RuCoIr in P3m1 / DFT (PBEsol) (remark: not the ground state) / E$_{f}$ 0.09 eV per atom
wurtzite GaP in P63mc, -1.2% uniaxial strain along [11-20] / vdW-DF-C09 / strain energy E$_{s}$ 1.234 meV/atom / axial stress under uniaxial loading (tensile positive) -1.566 GPa
Rb2TeI6 in Fm-3m / revPBE+D3(BJ) / mean atomic volume 43.3 Å^3/atom
ScAl$_{5}$N$_{6}$ in P3m1 / MACE-MPA-0 (machine-learned potential) / lowest zone-centre optic mode frequency (negative when imaginary) 53.51 1/cm
tetradymite-type Sb2SeTe2 in R-3m, -2% biaxial strain in the (0001) plane / SevenNet-l3i5+D3(BJ) (machine-learned potential) / strain energy E$_{s}$ 4.090 meV/atom / mean in-plane stress (negative in compression) -1.123 GPa
InGaPAs in R3m, -0.75% biaxial strain in the (0001) plane / GFN1-xTB (tight binding) (remark: without LO-TO splitting) / highest-frequency Γ mode without LO–TO splitting 319 1/cm
AuInSn in Amm2, -2% uniaxial strain parallel to [001] / DFT (r2SCAN) / electronic density of states near the Fermi level (within about 0.4 eV) 0.350 states/eV per atom / strain energy E$_{s}$ 1.797 meV/atom / axial stress under uniaxial loading (tensile positive) -0.915 GPa
RuCoPtNi in Pmm2, on the lattice of FeCoPtNi / DFT (PBEsol) (remark: doubtful) / electronic density of states near the Fermi level (within about 0.2 eV) 1.220 states/eV per atom / average band velocity magnitude at E$_{F}$ 2.757 10⁵ m/s / spin polarization ratio near the Fermi energy -8.44 % / maximum atom-resolved spin moment 0.967 μB
Ti$_{2}$NF$_{2}$Br in Pmmm / DFT (LDA) (remark: doubtful: it includes the strain energy of another functional's geometry) / E$_{f}$ -2.45 eV per atom
indium(II) sulfide, ultrathin sheet / DFT (PBEsol) / electron affinity 4.49 eV
HfTi$_{2}$VSi$_{4}$ in Pmm2 / MACE-MPA-0 (machine-learned potential) (remark: without LO-TO splitting) / highest-frequency Γ mode without LO–TO splitting 387 1/cm
silicon dioxide in P6$_{3}$22, (11$\bar{2}$0) plane strained biaxially by -1.5% / CHGNet 0.3.0 (machine-learned potential) / mean atomic volume 15.6 Å^3/atom [expt.: unstrained SiO2 (P3221): volume 12.55 Å³/atom (diffraction)]
Nb3Sb in Pm-3n / DFT (r2SCAN) / unit-cell edge length a 5.281 angstrom / volumetric mass density 9.032 g/cc / avg. NN distance r$_{NN}$ 2.718 angstrom / shortest center-to-vertex distance in the Nb coordination polyhedron 2.640 angstrom / distance from niobium to the furthest atom in its first coordination sphere 3.234 angstrom [expt.: a = 5.262 Å (A15), density 9.126 g/cm³ (β-W)]
EuSrSe$_{2}$ in P4/mmm / SevenNet-0 (machine-learned potential) / elastic stiffness constant C$_{44}$ 17.36 GPa / isotropic Poisson ratio (VRH) 0.267 / longitudinal wave velocity of the polycrystalline aggregate 3.688 km/s / transverse acoustic velocity v$_{T}$ in polycrystalline form 2.079 km/s / Debye temperature from elastic constants 220.7 K
K5AgSe3 in P-62m / DFT (PBEsol) / calculated E$_{g}$ 1.04 eV
CuAu-ordered GaAlN$_{2}$ / DFT (r2SCAN) / calculated E$_{g}$ 3.36 eV
Ir3AgCu4Al8 in Cm / DFT (PBE) / E$_{f}$ -0.35 eV per atom
SiGe$_{3}$ in P3m1, (0001) plane strained biaxially by +1.5% / DFT (PBEsol) / strain energy E$_{s}$ 5.414 meV/atom / mean in-plane stress (negative in compression) 2.539 GPa
InAuS$_{3}$ in Cc, +1.5% equibiaxial strain in (001), other strain components zero / DFT (PBEsol) / electron band mass 0.74 m_e
Fe$_{3}$TlO$_{4}$ in I4/m / PBE+U / mean atomic volume 14.1 Å^3/atom
Hf2MoCN2 in P3m1 / DFT (r2SCAN) / calculated E$_{g}$ 0.00 eV
nickel disilicide in Fm$\bar{3}$m, -1% uniaxial strain parallel to [111] / GFN1-xTB (tight binding) / mean atomic volume 14.9 Å^3/atom [expt.: unstrained NiSi2 (Fm-3m): volume 13.17 Å³/atom (diffraction)]
MnFeGe in P6$_{3}$/mmc, (0001) plane strained biaxially by +1% / CHGNet 0.3.0 (machine-learned potential) / strain energy E$_{s}$ 2.330 meV/atom / mean in-plane stress (negative in compression) 2.953 GPa
LuAuSn in F-43m / DFT (r2SCAN) / K$_{0}$ 96 GPa